MACE-MPA-0 (machine-learned potential) gives body-centered cubic Ga (space group Im-3m, #229) a V/N of 19.1 Å³/atom. In the lab, Ga (Cmcm) shows a volume of 18.68 Å³/atom (257 K, diffraction). PBEsol predicts that Ca4NiSe5 (space group R-3m, #166) has a heat of formation of -1.57 eV atom⁻¹.